Simulation summary

r2SCAN run on GdAu2 (space group Fddd) finished: K0 = 100 GPa
r2SCAN run on CoAlO3 (cobalt aluminum oxide) (space group R-3) finished: K0 = 263 GPa
r2SCAN run on CrB-type zirconium cobalt finished: K0 = 128 GPa; vs measured: ZrCo (Pm-3m): bulk modulus 140 GPa (polycrystal, 296 K, ultrasonic)
r2SCAN run on LaThPS3 (space group P21/m) finished: K0 = 87 GPa